Nb5Co5RuPt [Imm2] / HISS / electronic density of states near the Fermi level (within about 0.4 eV): 0.475 states/eV per atom / spin polarization P close to the Fermi level: 20.04 % / maximum atom-resolved spin moment: 1.921 μB
CaFeCoC2 [I-4m2], B atom occupying a C lattice site (BC), 10% B / PBEsol / electronic density of states near the Fermi level (within about 0.4 eV): 0.411 states/eV per atom
(001)-oriented La2NiAu2 surface [C2/m], 10.5 Å film / vdW-DF3-opt2 / work function φ: 3.3 eV
YScCS [R3m] / HSE06 / computed widest DOS gap near the Fermi level EF: 0.378 eV / computed HOMO-LUMO gap: 0.378 eV
TiBi4 [C2/c], Hf substituting for Ti, 1 in 6 / HSE06 / electronic density of states near the Fermi level (within about 0.4 eV): 0.502 states/eV per atom
(010)-oriented In3Ga2PAs4 surface [Cm], 8.3 Å film / r²SCAN+rVV10 / computed lowest direct bandgap: 1.402 eV
(101)-oriented CaMnSb2 surface [P4/nmm], 11.9 Å film / MACE-MPA-0 (machine-learned potential) (remark: not the ground state) / surface energy: 0.5 J/m2
(100)-oriented ordered In0.75Al0.25Sb surface [C2/m], 21.0 Å film / PBEsol / avg. NN distance rNN: 2.887 angstrom / film thickness measured between the outermost atomic centers: 18.50 angstrom / smallest interatomic separation: 2.776 angstrom
Co2Ag [P-3m1] / SevenNet-0 (machine-learned potential) / formation energy: 0.2 eV per atom
Ba2SnTe3 [P-3m1] / HSE06 / formation energy: -1.4 eV per atom
Hf3AlC2 MAX phase, neutral vacancy on the Hf sublattice (VHf) (3-fold site), 36-atom cell, from the pure elements / PET-MAD-S 1.6 (machine-learned potential) / formation enthalpy: 5.0 eV
HfFeGe [I4/mmm] / optB86b-vdW / electronic density of states near the Fermi level (within about 0.2 eV): 0.606 states/eV per atom / spin polarization P close to the Fermi level: -2.89 % / maximum atom-resolved spin moment: 2.017 μB
RuIn2BiO8 [Cmmm], neutral vacancy on the O sublattice (VO) (next to 1 Bi, 1 In and 1 Ru), 24-atom cell / HSE06 / electronic density of states near the Fermi level (within about 0.4 eV): 0.080 states/eV per atom / spin polarization P close to the Fermi level: 76.64 %
Sb2Se2Te [R-3m], Mg atom occupying a Sb lattice site (MgSb), 1 in 14 / rVV10 / computed widest DOS gap near the Fermi level EF: 0.401 eV / computed HOMO-LUMO gap: 0.000 eV
Mn6CN2 [P-31m], S atom occupying a N lattice site (SN), 1 in 6 / PBEsol+DMFT / maximum PM-phase persistent d-shell moment: 2.576 μB / highest instantaneous on-site magnetic moment of the d electrons: 3.035 μB
La2CrO6 [C2/c], N atom occupying an O lattice site (NO) (site 3 of 3), 1 in 24 / DD-r²SCANH / computed widest DOS gap near the Fermi level EF: 3.266 eV / computed HOMO-LUMO gap: 3.266 eV / total magnetization of the cell: 1 μB / maximum atom-resolved spin moment: 0.815 μB [lab value: undoped La2CrO6 (C2/c): band gap = 2.39 eV (powder, diffuse reflectance absorption edge)]
B4Si4Ge4AsP3 [P-4] / PET-OMat-S (machine-learned potential) / polycrystalline transverse sound velocity: 4.530 km s⁻¹ / Debye temperature (elastic): 584.6 K
Ba4Sn3GeO12 [P1] / SevenNet-0+D3(BJ) (machine-learned potential) (remark: doubtful: the cell and its end members may not have kept one structure) / E_mix (ref. BaGeO3 and BaSnO3, both P212121): 13.10 meV atom⁻¹
La2PbI2 [P-3m1], two-dimensional structure, 1 layer / HISS+SOC / electron affinity: 4.0 eV
InGa3Al4As8 [Pm], neutral vacancy on the In sublattice (VIn), 64-atom cell / HSE06 / computed widest DOS gap near the Fermi level EF: 1.029 eV / computed HOMO-LUMO gap: 0.000 eV
orthorhombic BeSiN2 [Pna21], Se atom occupying a N lattice site (SeN) (site 2 of 2), 1 in 32 / LDA (remark: doubtful: it includes the strain energy of another functional's geometry) / substitution energy E_sub: 7.5 eV
Ca4PdIn [C2/c] / PET-MAD-S 1.6 (machine-learned potential) / formation energy: -0.5 eV per atom
ordered Hf0.5Ti0.5Se2 [C2/m], two-dimensional structure, 1 layer / r²SCAN+D3(BJ) / avg. NN distance rNN: 2.588 angstrom / distance between the outermost atomic planes: 3.112 angstrom / cell length a: 3.658 angstrom / unit-cell edge length b: 6.331 angstrom
YPd3AuB [P6/mmm], Lu atom occupying an Y lattice site (LuY) (18-fold site), 1 in 6 / HSE06 (remark: doubtful: it includes the strain energy of another functional's geometry) / substitution energy E_sub: 0.1 eV